Calculated properties

| Compound | Space group | Case | Method | Remark | Result | observed |
|---|---|---|---|---|---|---|
| MgCN2 | Pnma | at p = 1.5 GPa | r2SCAN | - | computed smallest direct gap 4.891 eV | - |
| Ag3TiF7 | R3m | +2% [11-20] uniaxial strain, lateral dimensions fixed | HSE12s | - | computed smallest direct gap 3.925 eV | - |
| wurtzite ZnS | - | applied [0001]–[1-100] shear of +2.25% | HSE06 | - | computed smallest direct gap 3.429 eV | unstrained ZnS (2H, P63mc): band gap 3.91 eV (2 K, gap at Gamma) |
| Cs2SbOF5 | I4mm | with the lattice vectors of Cs2BiOF5 | GW (G0W0 from r2SCAN) | - | computed smallest direct gap 6.880 eV | - |
| Na2SrPbCl6 | R3 | with the lattice vectors of Na2SrPbBr6 | DD-r2SCANH | - | computed smallest direct gap 7.295 eV | - |
| CuNbO3 | C2/m | (001) in-plane biaxial strain of +2% | r2SCANh | - | computed smallest direct gap 1.953 eV; energy relative to the unstrained cell 3.812 meV/atom; mean in-plane stress, positive in tension 2.186 GPa | unstrained CuNbO3 (C2/m): smallest direct gap 2.09 eV (powder, diffuse reflectance) |
| Sn2As2Te5 | P-3m1 | (0001) in-plane biaxial strain of +1% | SCAN | doubtful: the gap is so narrow that the bands may be crossed or inverted | computed smallest direct gap 0.140 eV | - |
| AlSiP | R3m | - | HSE06 | - | computed smallest direct gap 2.612 eV | - |
| Rb4HIBr2 | P2/m | - | N12-SX | - | computed smallest direct gap 4.321 eV | - |
| KAlTe2 | C2 | with the lattice vectors of KAlSe2 | DSH | - | computed smallest direct gap 3.026 eV | - |
| CsKNa2Te2 | P4mm | (110) in-plane biaxial strain of +2.4% | DD-RSH-CAM | - | computed smallest direct gap 3.436 eV | - |
| GaAl2N3 | P63mc | at 4 GPa | r2SCAN | - | computed smallest direct gap 3.897 eV | GaAl2N3 (alloy, P63mc): band gap 4.87 eV (film, optical transmittance and reflectance) |
| In7P6As | R3m | - | rev-vdW-DF2 | - | computed smallest direct gap 0.161 eV | - |
| Pb2SnSSe2 | P-3m1 | +2% biaxial strain parallel to (10-10), zero out-of-plane strain | BEEF-vdW | - | computed smallest direct gap 0.453 eV | - |
| BaZnO2 | Cmcm | (010) in-plane biaxial strain of +1% | DD-r2SCANH | - | computed smallest direct gap 4.870 eV | - |
| CdAg2SnTe4 | I-42m | - | HSE06 | - | computed smallest direct gap 0.606 eV; hole mass (harmonic mean over directions) 0.171 m_e | - |